At the r2SCAN level, indium nitride (remark: doubtful: so small a gap may close between the k-points) shows a calculated bandgap energy of 0.06 eV. Experiment gives it a band gap of 0.7 eV (approximate).
At the r2SCAN level, LaThRu6B4 (space group P6/mmm) shows a cell volume per atom of 13.5 Å³ per atom.
According to CHGNet 0.3.0 (machine-learned potential), Co5Pd3Si2Ge2 (space group Pmm2) (at a pressure of 3 GPa) (remark: doubtful: it relaxed to a cell whose proportions differ from the given one's by over 8%) has a cell volume per atom of 12.6 Å³ per atom.
According to PET-OMat-S (machine-learned potential), Ta3NbC2N2 (space group P3m1) (uniaxially strained by +2% along [0001]) has a cell volume per atom of 13.8 Å³ per atom.
At the HSE06 level, GeC5 (space group P3m1) ((0001) plane strained biaxially by +2.4%, remaining dimensions unchanged) (remark: doubtful: the k-points may have missed a band edge, or a crossing of bands) shows a calculated bandgap energy of 2.29 eV.
At the WC level, Sc5Ga2N7 (space group R-3m) shows an effective mass of electrons of 0.37 m0.
According to PBEsol, ordered Ta0.5Nb0.5Cr2 (space group F-43m) (+1% (001) biaxial strain) has a density of electronic states g(E) within roughly 0.2 eV on either side of the Fermi level of 1.026 states/eV per atom, a ΔE vs. the undeformed cell of 2.230 meV/atom and an average in-plane stress (tensile positive) of 2.730 GPa.
At the HSE06 level, Ge2TiZrO6 (space group P4/mmm) shows a calculated minimum vertical band gap of 2.674 eV.
According to MACE-MPA-0 (machine-learned potential), ordered Hf0.75Zr0.25O2 (space group I-42m) (uniaxially strained by +2% along [001]) has a ΔE vs. the undeformed cell of 3.394 meV/atom and an applied uniaxial stress (σ > 0 for tension) of 4.603 GPa.
According to PBE+D3, Bi2IBr (space group Cm) (+4.5% shear strain between [100] and [010]) has an effective mass of electrons of 0.28 m0.
At the rev-vdW-DF2 level, SrBrI (space group P3m1) shows a Hill shear modulus of 6.54 GPa, a Young's modulus (Voigt–Reuss–Hill average) of 16.82 GPa, an elastic stiffness coefficient c11 of 29.48 GPa, an elastic stiffness coefficient c12 of 8.67 GPa and an elastic stiffness coefficient c13 of 8.28 GPa.
At the HSE06@PBE level, B6N5Sb (space group R32) shows a calculated minimum vertical band gap of 1.593 eV.
At the PET-OMAD-S (machine-learned potential) level, Cd4S2SeTe (space group R3m) shows an elastic stiffness coefficient c44 of 13.76 GPa.
According to PBE+D3(BJ), W4Se5Te3 (space group Cm) (+2.4% biaxial strain in the (100) plane) has a calculated bandgap energy of 0.67 eV.
According to PBEsol, AgSeVO5 (space group Pbcm) has a cell volume per atom of 13.2 Å³ per atom.
At the PBE level, AlBNP (space group P3m1) (-1% (0001) biaxial strain) shows a calculated minimum vertical band gap of 1.321 eV.
According to EAM (force field), Fe4CoPd2Ni (space group R3m) has a lowest optical phonon frequency at Γ (imaginary shown as negative) of 110.3 cm^-1.
According to PET-MAD-S 1.6 (machine-learned potential), PdCoOS (space group R3m) (-2% biaxial strain in the (11-20) plane) has a cell volume per atom of 12.4 Å³ per atom.
According to PBE, CoAg2Cu5 (space group P3m1) (-0.75% uniaxial strain along [1-100]) has a cell volume per atom of 13.5 Å³ per atom.
According to PBEsol, Mg2HfZrSi2 (space group P-3m1) has a cell volume per atom of 17.7 Å³ per atom.
At the MACE-MPA-0 (machine-learned potential) level, CuZn4 (space group C2/m) (+3% uniaxial strain along [100], other dimensions held) shows a ΔE vs. the undeformed cell of 4.627 meV/atom and an applied uniaxial stress (σ > 0 for tension) of 3.396 GPa.
According to PBEsol, a two-dimensional structure of Sn2PtS2Se4 (biaxial in-plane strain ε = +3.2%) (remark: doubtful) has an IP of 5.97 eV.
At the PBEsol level, Sc2InGaN4 (space group P3m1) (lattice fixed to that of Sc2InAlN4) shows a hole effective mass mh* harmonically averaged over directions of 0.632 m0.
According to MACE-MPA-0 (machine-learned potential), Ni4Co4CN (space group P4/mmm) has a formation energy of 0.15 eV per atom.
According to PBEsol, Na2VMoO4 (space group C2/m) (remark: doubtful) has a cell volume per atom of 10.1 Å³ per atom.
At the PBEsol level, ordered W0.5Mo0.5O3 (space group P4cc) (+1% (001) biaxial strain) shows an out-of-plane strain normal to (001) of -0.292 %.
According to MACE-MPA-0 (machine-learned potential), Cu3In2AlO6 (space group C2/m) (+4.5% (010) biaxial strain) has a cell volume per atom of 13.7 Å³ per atom.
According to RPBE, ordered Ga0.5Al0.5Sb (space group P-4m2) (remark: without LO-TO splitting) has a highest-frequency Γ mode without LO–TO splitting of 310 cm^-1.
At the PBEsol level, TiSi2O6 (space group C2) (uniaxially strained by -3.6% along [010]) shows a cell volume per atom of 13.1 Å³ per atom.
According to SevenNet-0 (machine-learned potential), LaCuO2 (space group P3m1) (remark: doubtful; without LO-TO splitting) has a highest-frequency Γ mode without LO–TO splitting of 375 cm^-1. Experimentally, LaCuO2 (3-layer polytype, R-3m) has a highest zone-centre phonon of 652 cm⁻¹ (powder, Raman).
At the GW (G0W0@LDA) level, carbon (space group Fd-3m) shows a calculated bandgap energy of 5.62 eV. Experiment gives it a band gap of 5.47 eV (diamond, undoped).
According to r2SCAN, Ru2Ni (space group P4/nmm) ((100) plane strained biaxially by +2%, remaining dimensions unchanged) has a ⟨dNN⟩ of 2.595 Å, a minimum distance from Ni to its nearest neighbors of 2.526 Å and a longest Ni bond length in the first coordination shell of 2.703 Å.